Computed values

| compound | space group | case | method | remark | result | experiment |
|---|---|---|---|---|---|---|
| KLi₂PS₄ | I4̄2m, #121 | - | DFT (LDA) | - | θD^el 349.2 K | - |
| ordered Hf₀.₅Zr₀.₅O₂ | C2/m, #12 | on the lattice of HfTiO4 | LAK | - | hole effective mass mh* harmonically averaged over directions 4.198 m_e | - |
| ordered Ga₀.₂₅Al₀.₇₅N | P4̄m2, #115 | at 15 GPa | DFT-PBEsol | - | atomic volume 10 Å³/atom | - |
| TaSi₄C₅ | R3m, #160 | - | DFT-PBE | - | near-Fermi-level density of states (DOS, window half-width ≈ 0.2 eV) 0.241 states/eV per atom | - |
| Hf₂TiC₂N | P3m1, #156 | on the lattice of Hf2ZrC2N | r2SCAN+rVV10 | - | near-Fermi-level density of states (DOS, window half-width ≈ 0.2 eV) 0.213 states/eV per atom | - |
| WHfS₃Se | P3m1, #156 | - | rev-vdW-DF2 | - | atomic volume 21 Å³/atom | - |
| PbSrZr₂O₆ | P4/mmm, #123 | - | DFT-PBE | doubtful: it includes the strain energy of another functional's geometry | E_form -3.0 eV atom⁻¹ | - |
| ordered Ge₀.₇₅Sn₀.₂₅ | P4̄m2, #115 | +2.4% uniaxial strain along [110] | DFT-PBE | - | average lateral strain -0.652 % | - |
| ordered Sn₀.₂₅Si₁.₇₅GeC | P3m1, #156 | +1.6% biaxial strain in the (0001) plane | DFT-PBEsol | - | atomic volume 16 Å³/atom | - |
| MgGd2Ge2 | P4/mbm | +1% biaxial strain in the (100) plane | DFT-PBEsol | - | atomic volume 23 Å³/atom | unstrained MgGd2Ge2 (P4/mbm): volume 22.77 Å³/atom (diffraction) |
| SiIn | I4̄m2, #119 | - | DFT (LDA) | - | atomic volume 20 Å³/atom | - |
| VMoO₅ | P4/n, #85 | +2.4% shear strain between [001] and [110] | DFT-r2SCAN | - | magnetic moment per atom 0.1 μ_B/atom | - |
| PdGe2 | Cmce | - | DFT (LDA) | doubtful: it includes the strain energy of another functional's geometry | E_form -0.3 eV atom⁻¹ | - |
| Si₂CGe | P4̄m2, #115 | -3% uniaxial strain along [100] | DFT-PBE | - | near-Fermi-level density of states (DOS, window half-width ≈ 0.2 eV) 0.176 states/eV per atom; mean Fermi velocity ⟨vF⟩ 7.031 10⁵ m/s; uniaxial stress σ (positive in tension) -1.571 GPa | - |
| AgZn | P4/mmm, #123 | +3% shear strain between [110] and [001] | TPSS | - | near-Fermi-level density of states (DOS, window half-width ≈ 0.2 eV) 0.243 states/eV per atom; mean Fermi velocity ⟨vF⟩ 14.31 10⁵ m/s; E(ε) − E(0) 2.913 meV per atom; σ_shear 1.955 GPa | - |
| SnZrN₂ | Ima2, #46 | - | DFT-PBEsol | - | hole effective mass mh* harmonically averaged over directions 0.599 m_e | - |
| Ti₂NbS₂Se₄ | P3m1, #156 | - | DFT (LDA) | - | near-Fermi-level density of states (DOS, window half-width ≈ 0.2 eV) 0.426 states/eV per atom | - |
| Pb₂MgSe₂Te | P3̄m1, #164 | +0.8% uniaxial strain along [0001] | DFT-PBE | - | atomic volume 29 Å³/atom | - |
| ordered BaS₀.₅Te₀.₅ | R3̄m, #166 | - | HSE06@PBE | - | calculated minimum direct energy gap 2.683 eV | - |
| TiSi₂ | Fm3̄m, #225 | - | DFT-PBE | - | near-Fermi-level density of states (DOS, window half-width ≈ 0.2 eV) 1.017 states/eV per atom; mean Fermi velocity ⟨vF⟩ 3.839 10⁵ m/s; spin polarisation of the electronic states near the Fermi level 23.50 %; maximum local spin moment 0.431 μB | - |
| MnPdCo₂Ni₄ | Pmm2, #25 | - | DFT-PBEsol | - | E_form 0.0 eV atom⁻¹ | - |
| ordered Mg₀.₂Zn₀.₈S₀.₈Se₀.₂ | R3m, #160 | +2.4% biaxial strain in the (0001) plane, other dimensions held | PET-MAD-S 1.6 (machine-learned potential) | - | E(ε) − E(0) 11.34 meV per atom; average in-plane stress (σxx + σyy)/2 (tensile > 0) 3.497 GPa | - |
| ordered Ga₁.₅Al₀.₅O₃ | R3, #146 | +3% biaxial strain in the (0001) plane, other dimensions held | DFT (LDA) | - | hole effective mass mh* harmonically averaged over directions 1.702 m_e | - |
| GeSi₂ | I4̄m2, #119 | +1% uniaxial strain along [001] | DFT-PBE | - | hole effective mass mh* harmonically averaged over directions 0.166 m_e | - |
| NaLaSn₂O₆ | I4̄2m, #121 | -1% biaxial strain in the (110) plane | DFT-PBEsol | - | atomic volume 13 Å³/atom | - |
| PtNiAl₃ | P3m1, #156 | +1% biaxial strain in the (0001) plane | MACE-MPA-0 (machine-learned potential) | - | E(ε) − E(0) 2.405 meV per atom; average in-plane stress (σxx + σyy)/2 (tensile > 0) 2.532 GPa | - |
| BaCuF4 | Cmc21 | +3% biaxial strain in the (001) plane | DFT-PBE | - | calculated Eg 0.0 eV | - |
| Ga4TeSe3 | P3m1 | +0.5% biaxial strain in the (0001) plane | GW (G0W0@PBE) | - | calculated Eg 1.0 eV | - |
| In4PAs3 | P-43m | - | DFT-r2SCAN | - | E_form -0.4 eV atom⁻¹ | - |
| Ti₄CoAl₇ | Imm2, #44 | -4.5% biaxial strain in the (001) plane, other dimensions held | PBE+rVV10L | - | near-Fermi-level density of states (DOS, window half-width ≈ 0.4 eV) 0.549 states/eV per atom | - |
| cristobalite-type BAsO₄ | - | +0.75% biaxial strain in the (110) plane | DFT-PBEsol | - | a-axis length 4.528 Å; lattice parameter c 6.864 Å; theoretical density 3.533 g/cm3; average nearest-neighbor distance 1.514 Å; shortest O–neighbor distance in the first coordination shell 1.474 Å; largest O–ligand distance in the first coordination shell 1.474 Å | unstrained BAsO4 (tetragonal, I-4): a = 4.467, c = 6.79 Å, density 3.64 g/cm³ (298 K) |
| VN | P63mc | +0.5% biaxial strain in the (0001) plane | PET-MAD-S 1.6 (machine-learned potential) | - | E(ε) − E(0) 0.352 meV per atom; average in-plane stress (σxx + σyy)/2 (tensile > 0) 1.061 GPa | - |